Simulation summary

We ran hybrid DFT (HSE06) on monoclinic ordered GaP0.5As0.25Sb0.25 (Pm) and found that its computed widest gap near the Fermi level is 0.643 eV and its computed gap between filled and empty levels is 0.643 eV.
When orthorhombic vanadium pentoxide (Pmmn) is calculated with DD-RSH-CAM, the computed widest gap near the Fermi level is 4.723 eV and the computed gap between filled and empty levels is 4.723 eV. In the lab, V2O5 (Pmmn) shows a band gap of 2.2 eV.
We ran HSE06+D3(BJ) on a neutral Nb-on-I antisite in NbVI6 (P-31m) (24-atom cell) and found that its computed widest gap near the Fermi level is 1.069 eV, its computed gap between filled and empty levels is 1.069 eV, its net spin moment of the cell is 6 μB and its largest spin moment on one atom is 2.720 μB.
We ran DFT (r2SCAN) on neutral lithium at an interstitial site (Li_{i}) in monoclinic Ba4Bi2O (P21/m) (cell size N_atoms = 28) and found that its computed widest gap near the Fermi level is 0.922 eV and its computed gap between filled and empty levels is 0.000 eV.
We ran DFT-PBEsol on sulfur substituting for phosphorus (S_{P}) (next to 4 In) in tetragonal ordered In0.4Al0.6P (I-4m2) (1-in-25 replacement) and found that its computed widest gap near the Fermi level is 1.390 eV and its computed gap between filled and empty levels is 0.000 eV.
When a neutral vacant fluorine site (Vac_{F}) in cubic K4H3F (Pm-3m) (cell size N_atoms = 32) is calculated with hybrid DFT (HSE06), the computed widest gap near the Fermi level is 2.862 eV, the computed gap between filled and empty levels is 1.138 eV, the net spin moment of the cell is 1 μB and the largest spin moment on one atom is 0.013 μB.
When a neutral sulfur interstitial (S_{i}) in monoclinic Sn4Ge2S3Te3 (Pm) (cell size N_atoms = 24) is calculated with DFT (r2SCAN), the computed widest gap near the Fermi level is 0.507 eV and the computed gap between filled and empty levels is 0.507 eV.
When gallium substituting for tin (Ga_{Sn}) in monoclinic CaSn2Br6 (C2/m) (1-in-6 replacement) is calculated with vdW-DF3-opt2, the computed widest gap near the Fermi level is 1.573 eV and the computed gap between filled and empty levels is 0.000 eV.
When a neutral vacant sulfur site (Vac_{S}) in orthorhombic La2OS2 (Ibam) (cell size N_atoms = 30) is calculated with DSH (remark: doubtful: the moment doesn't fit the electron count, so bands are partly filled on this k-mesh), the computed widest gap near the Fermi level is 1.940 eV, the computed gap between filled and empty levels is 0.000 eV, the net spin moment of the cell is 1.5 μB and the largest spin moment on one atom is 0.079 μB.
We ran r2SCANh on monoclinic ordered In0.25Ga0.125Al0.625N (Cm) and found that its computed widest gap near the Fermi level is 3.107 eV and its computed gap between filled and empty levels is 3.107 eV.
When a neutral vacant sodium site (Vac_{Na}) (site 1 of 2) in monoclinic Na2CdPbO4 (P2/m) (cell size N_atoms = 32) is calculated with hybrid DFT (HSE06), the computed widest gap near the Fermi level is 1.150 eV, the computed gap between filled and empty levels is 0.000 eV, the net spin moment of the cell is 1 μB and the largest spin moment on one atom is 0.163 μB.
When chlorine substituting for iodine (Cl_{I}) (site 2 of 4) in monoclinic CdI3 (C2) (1-in-36 replacement) is calculated with hybrid DFT (HSE06) (remark: doubtful: it relaxed to a cell whose proportions differ from the given one's by over 8%), the computed widest gap near the Fermi level is 2.663 eV and the computed gap between filled and empty levels is 2.663 eV.
When Co substituting for Cu in NaCuZrS3 (Cmcm) (1 in 6) is calculated with r2SCAN+rVV10, the computed widest gap near the Fermi level is 0.793 eV and the computed gap between filled and empty levels is 0.793 eV. Measurements on undoped NaCuZrS3 (Cmcm) find a band gap of 1.4 eV (powder, diffuse reflectance).
When tungsten substituting for tin (W_{Sn}) in tetragonal CZTS (I-42m) (1-in-5 replacement) is calculated with evGW0@r2SCAN (remark: doubtful), the computed widest gap near the Fermi level is 0.342 eV and the computed gap between filled and empty levels is 0.342 eV.
We ran r2SCAN+D3(BJ) on iridium substituting for tin (Ir_{Sn}) in CdI2-type tin diselenide (1-in-9 replacement) and found that its computed widest gap near the Fermi level is 0.812 eV and its computed gap between filled and empty levels is 0.000 eV. Experimentally, undoped SnSe2 (1T layered hexagonal (trigonal), P-3m1) has a band gap of 1.0 eV (optical absorption).
We ran hybrid DFT (HSE06) on hydrogen substituting for silicon (H_{Si}) in 2H-silicon carbide (1-in-24 replacement) (remark: doubtful) and found that its computed widest gap near the Fermi level is 1.492 eV. Experiment gives undoped SiC (2H, P63mc) a band gap of 3.2 eV.
When monoclinic Pb4CdTe5 (C2/m) is calculated with rev-vdW-DF2, the computed widest gap near the Fermi level is 0.306 eV and the computed gap between filled and empty levels is 0.306 eV.
We ran N12-SX on zinc substituting for tungsten (Zn_{W}) in monoclinic barium tungstate (C2/c) (1-in-4 replacement) (remark: doubtful) and found that its computed widest gap near the Fermi level is 2.832 eV.
We ran DD-r2SCANH on a neutral vacant tellurium site (Vac_{Te}) in trigonal zinc telluride (P-3m1) (cell size N_atoms = 36) and found that its computed widest gap near the Fermi level is 2.200 eV and its computed gap between filled and empty levels is 2.200 eV. In experiments on undoped ZnTe (F-43m), the band gap is 2.39 eV (2 K).
We ran r2SCAN+D3(BJ) on MgCdSSe (Pmc21) and found that its computed widest gap near the Fermi level is 2.378 eV and its computed gap between filled and empty levels is 2.378 eV.
We ran hybrid DFT (HSE06) on monoclinic KTaS5 (P21/c) and found that its computed widest gap near the Fermi level is 2.427 eV and its computed gap between filled and empty levels is 2.427 eV.
When a neutral germanium-on-tin antisite defect (Ge_{Sn}) (4-fold site) in monoclinic ordered Sn1.5GeSi0.5N4 (Cm) (cell size N_atoms = 28) is calculated with rMS-RPBEl, the computed widest gap near the Fermi level is 0.751 eV and the computed gap between filled and empty levels is 0.751 eV.
When zirconium substituting for lutetium (Zr_{Lu}) in monoclinic potassium lutetium tungstate (1-in-4 replacement) is calculated with hybrid DFT (HSE06), the computed widest gap near the Fermi level is 4.349 eV and the computed gap between filled and empty levels is 0.000 eV.
We ran SCAN on a neutral indium interstitial (In_{i}) in triclinic InGa5P3Sb3 (P1) (cell size N_atoms = 24) and found that its computed widest gap near the Fermi level is 0.212 eV and its computed gap between filled and empty levels is 0.000 eV.